[DFT-r2SCAN] CuInO8W2 (P2), +2% uniaxial strain along [001] (remark: doubtful): hole effective mass m_h* harmonically averaged over directions = 2.689 mₑ
[rev-vdW-DF2] Cd2SeTe (P4/nmm), started as Pmn21: formation energy from the elements = -0.36 eV/atom
[RPBE] CoCuN4Sr4 (C2/m), +1% biaxial strain in the (001) plane: E_strain = 1.496 meV per atom, mean biaxial stress (tension positive) = 1.231 GPa
[DFT-r2SCAN] C3V2W (P-62c), on the lattice of V2WN3: near-Fermi-level density of states (DOS, window half-width ≈ 0.4 eV) = 0.699 states/eV per atom
[DFT-r2SCAN] InSb3Se3Te3, 2D sheet (remark: doubtful): E_vac − E_CBM = 4.77 eV
[PET-OMat-S (machine-learned potential)] L12 Pt3Ag (Pm-3m): softest optical mode frequency at q = 0 (negative if unstable) = 109.7 cm-1
[DFT-PBE] CoNiSiV (I-4m2), at 16 GPa: average Fermi velocity = 1.976 10⁵ m/s
[DFT-PBE] MnO4Si (Cmmm): a-axis lattice constant = 6.164 Å, lattice parameter b = 6.185 Å, lattice parameter c = 2.756 Å, crystal density = 4.647 g cm⁻³, ⟨d_NN⟩ = 1.815 Å, minimum distance from Mn to its nearest neighbors = 1.872 Å
[DFT-PBE] Co3NPb (Pm-3m) (remark: doubtful): atomic volume = 12.5 A^3/atom
[DFT-PBEsol] O4SiSn (F-43m): electron band mass = 0.47 mₑ
[PW91] Ba2Cl6CsRb (P4/mmm): electron band mass = 0.49 mₑ
[PET-OMat-S (machine-learned potential)] InGaO3 (R3c): atomic volume = 11.5 A^3/atom; vs experiment: InGaO3 (P63/mmc): volume = 11.42 Å³/atom (diffraction)
[revPBE] zinc thioaluminate (ZnAl2S4), 2D sheet: E_vac − E_CBM = 3.37 eV
[DFT-PBE] rutile tin dioxide, -3% biaxial strain in the (001) plane: a-axis lattice constant = 4.676 Å, lattice parameter c = 3.312 Å, crystal density = 6.914 g cm⁻³, ⟨d_NN⟩ = 2.031 Å, minimum distance from O to its nearest neighbors = 2.031 Å, maximum first-shell O–neighbour separation r_max = 2.090 Å; vs experiment: unstrained SnO2 (tetragonal, P42/mnm): a = 4.737, c = 3.185 Å, density = 6950 kg/m³ (293 K)
[revPBE] Hf2Si4CGe5 (P3m1) (remark: doubtful: it includes the strain energy of another functional's geometry): formation energy from the elements = 0.34 eV/atom
[SevenNet-l3i5+D3(BJ) (machine-learned potential)] AlGa2N4Sc (P-42m) (remark: without LO-TO splitting): highest optical phonon frequency at Γ = 703 cm-1